{"formula": "Cu2CdSiS2Te2", "sg": "C2", "case": "+1% uniaxial strain along [001]", "xc": "AM05+U", "volume [Å^3/atom]": 22.9}
{"formula": "CsNaCdTe2", "sg": "I-4m2", "xc": "PBEsol", "formation energy per atom [eV/atom]": -0.80}
{"formula": "monoclinic Cl₄CsIn₂Tl", "sg": "P2/m", "xc": "TASK", "remark": "doubtful", "orientationally averaged effective hole mass (harmonic average) [m0]": 1.718}
{"formula": "rhombohedral As₄Ga₄SZn", "sg": "R3m", "xc": "r2SCAN", "volume [Å^3/atom]": 22.2}
{"formula": "orthorhombic MgPb₄Se₄Te", "sg": "Imm2", "case": "cell parameters taken from Hg₄MgSe₄Te", "xc": "PBEsol", "lowest zone-centre optic mode frequency (negative when imaginary) [cm⁻¹]": -73.69}
{"formula": "trigonal PtS₂Se₂Ti", "sg": "P3̄m1", "xc": "rev-vdW-DF2", "formation energy per atom [eV/atom]": -0.91}
{"formula": "tetragonal Cu₂GeSiSr", "sg": "I4mm", "xc": "r2SCAN+D3(BJ)", "electronic density of states near the Fermi level (within about 0.2 eV) [states/eV per atom]": 0.306}
{"formula": "chalcopyrite magnesium silicon diphosphide", "sg": "I4̄2d", "xc": "r2SCAN", "mass density [g cm⁻³]": 2.285, "average nearest-neighbor distance ⟨d_NN⟩ [Å]": 2.323, "unit cell dimension a [Å]": 5.713, "lattice constant c [Å]": 10.18, "mean distance between the magnesium site and the 4 closest atoms [Å]": 2.541, "measured": "density 2.3 g/cm³ (chalcopyrite, 298 K, X-ray), a = 5.72, c = 10.11 Å"}
{"formula": "Pt2Ni2CuRu3", "sg": "Fmmm", "case": "+1% biaxial strain in the (001) plane", "xc": "LDA", "electronic density of states near the Fermi level (within about 0.2 eV) [states/eV per atom]": 1.571}
{"formula": "hexagonal C₂V", "sg": "P6/mmm", "case": "cell parameters taken from VB₂", "xc": "HSE06", "calculated VBM–CBM gap [eV]": 0.00}
{"formula": "monoclinic Ga₄Se₇Sr", "sg": "C2/c", "xc": "PBEsol", "calculated lowest direct band-gap energy E_dir [eV]": 0.874}
{"formula": "CdZn3S4", "sg": "P-4m2", "xc": "HSE12+SOC", "volume [Å^3/atom]": 21.1}
{"formula": "CaPbF6", "sg": "Fm-3m", "xc": "PBEsol", "remark": "without LO-TO splitting", "maximum zone-center phonon frequency (no LO-TO splitting) [cm⁻¹]": 560}
{"formula": "Mo5NbRh2", "sg": "P-4m2", "xc": "PBEsol", "electronic density of states near the Fermi level (within about 0.2 eV) [states/eV per atom]": 1.275, "G_H [GPa]": 103.5, "Hill Young's modulus E_H [GPa]": 275.3, "c11 [GPa]": 500.6, "c12 [GPa]": 162.6, "c13 [GPa]": 160.2}
{"formula": "half-Heusler YPdSb", "sg": "F-43m", "case": "-3.6% biaxial strain in the (001) plane", "xc": "PBEsol", "energy difference ΔE with respect to the unstrained lattice [meV per atom]": 34.18, "direction-averaged in-plane stress σ_ip (positive for tension) [GPa]": -6.789}
{"formula": "rhombohedral AsCaClMg", "sg": "R3̄m", "xc": "r2SCAN+D3(BJ)", "electron effective mass m* [m0]": 0.42}
{"formula": "Ta6Ag3Au", "sg": "Amm2", "xc": "PBEsol", "B_0 [GPa]": 190}
{"formula": "tetragonal CaNNbO₂", "sg": "P4mm", "xc": "LDA", "c13 [GPa]": 98.56, "c33 [GPa]": 96.34, "c44 [GPa]": 47.05, "Poisson's ratio ν_H in the Hill approximation": 0.306, "v_L (polycrystal) [km/s]": 6.291, "polycrystalline shear wave velocity [km/s]": 3.325}
{"formula": "orthorhombic GeMo₂O₈Sn", "sg": "Imm2", "xc": "BLYP", "remark": "not the ground state", "total magnetic moment per atom [Bohr magnetons per atom]": 0.29}
{"formula": "orthorhombic GaPtRhZn", "sg": "Pmmm", "xc": "PET-MAD-S 1.6 (machine-learned potential)", "volume [Å^3/atom]": 13.9}
{"formula": "orthorhombic AgAl₄La₂Pt₅", "sg": "Cmmm", "xc": "rSCAN", "remark": "doubtful: it includes the strain energy of another functional's geometry", "formation energy per atom [eV/atom]": -1.03}
{"formula": "monoclinic S₂Sn₂Te", "sg": "C2/m", "xc": "r2SCAN+rVV10", "formation energy per atom [eV/atom]": -0.41}
{"formula": "FeIr2Cd3", "sg": "P4/mmm", "case": "on the lattice of FeIr2Al3", "xc": "LDA", "electronic density of states near the Fermi level (within about 0.2 eV) [states/eV per atom]": 0.669, "spin polarization P close to the Fermi level [%]": -52.64, "largest on-site spin moment [μ_B]": 1.990}
{"formula": "trigonal CsF₆RbTe", "sg": "P3", "case": "biaxial ε_∥ = +0.5%, (0001) plane", "xc": "HSE06+BSE", "binding energy of the first direct exciton [eV]": 2.154, "optical gap (lowest bright exciton) [eV]": 4.109, "refractive index at 589 nm including excitonic effects": 1.684}